Simulation summary

[PBE] HfTiSiGeO8 (I-4m2), in the HfZrSiGeO8 lattice: hole mass (harmonic mean over directions) = 2.516 m_e
[PBE] WTiSi4 (C2/m) (remark: doubtful: it includes the strain energy of another functional's geometry): formation energy = -0.37 eV per atom
[PBE] ZrTa4C5 (R-3m), -3% (0001) biaxial strain, out-of-plane dimension fixed: calculated band gap = 0.00 eV
[PET-MAD-S 1.6 (machine-learned potential)] 14H-carborundum (P3m1): volume = 10.4 Å³ per atom [lab value: volume 10.35 Å³/atom (diffraction)]
[PBE] HfNbN2 (P4/mmm): volume = 11.2 Å³ per atom
[PBE] Sc2InN3 (P-3m1): volume = 12.0 Å³ per atom
[PET-OMat-S (machine-learned potential)] Be3NBi (Pmmm): shear modulus (Hill average) = 42.31 GPa, Young's modulus (Hill average) = 110.4 GPa, Poisson's ratio (Hill average) = 0.304, longitudinal speed of sound in a polycrystal = 4.867 km/s, transverse speed of sound in a polycrystal = 2.581 km/s, elastic Debye temperature = 364.6 K
[rVV10] Sc2Ge3Te6 (R3m), (0001) biaxial strain, ε = +1%: density of states within about 0.4 eV of the Fermi level = 0.264 states/eV per atom
[MACE-MPA-0 (machine-learned potential)] In2AlNP2 (P3m1): formation energy = -0.17 eV per atom
[LDA] Heusler MnCo2Ge: density of states within about 0.2 eV of the Fermi level = 0.395 states/eV per atom, mean Fermi velocity = 4.227 10⁵ m/s, spin polarisation near the Fermi level = 54.99 %, shear modulus (Hill average) = 104.6 GPa, Young's modulus (Hill average) = 274.9 GPa, elastic constant C11 = 330.7 GPa
[PBEsol+D3] alpha-disodium disulfide: hole mass (harmonic mean over directions) = 1.041 m_e
[r²SCAN+D3(BJ)] CdAl2SnO6 (P-3m1) (remark: without LO-TO splitting): highest zone-center phonon frequency = 927 cm⁻¹
[r²SCAN+rVV10] Pt5SSe6Te3 (P3m1): density of states within about 0.4 eV of the Fermi level = 0.319 states/eV per atom
[WC] Ba2HfRuO6 (P4/mmm) (remark: not the ground state): net magnetic moment = 0.13 μB per atom
[PBE0] ordered Si0.5Sn0.5 (Cm), under +4.5% shear between [100] and [010]: calculated band gap = 0.56 eV
[PBEsol] matlockite-type BaFBr (P4/nmm): volume = 24.4 Å³ per atom [lab value: volume 25.20 Å³/atom (diffraction)]
[MACE-MPA-0 (machine-learned potential)] KLaHf2O6 (Pmm2): lowest optical phonon at the zone centre (negative if imaginary) = 42.72 cm⁻¹
[LDA] Ag2BiAsO6 (R3): density = 7.784 g/cm³, mean distance to the nearest neighbour = 1.971 Å, lattice constant a = 5.391 Å, lattice constant c = 15.14 Å, mean distance from the As site to its 6 nearest neighbours = 1.873 Å
[LDA] Ge3Si (P-3m1), -1% biaxial strain in the (11-20) plane: lowest optical phonon at the zone centre (negative if imaginary) = 48.64 cm⁻¹
[rev-vdW-DF2] SbSBr (Pnma), on the lattice of SbSI: mean electron effective mass = 0.42 electron masses
[AM05] ordered InP0.5As0.5 (P3m1), +3% (0001) biaxial strain, out-of-plane dimension fixed (remark: doubtful: the gap is so narrow that the bands may be crossed or inverted): calculated band gap = 0.03 eV
[PBE] Ni3AgCu2Bi2 (Pmm2), -2.4% uniaxial strain along [010], other dimensions held: mean distance to the nearest neighbour = 2.618 Å, shortest distance from Cu to its first shell of neighbours = 2.514 Å, longest distance from Cu to its first shell of neighbours = 2.902 Å
[MS2] titanium orthosilicate (P2/c), 8 GPa: calculated smallest direct gap = 3.147 eV
[PBE] PbSi5N8 (R-3m), (0001) biaxial strain, ε = -0.75%: strain normal to the (0001) plane = 0.279 %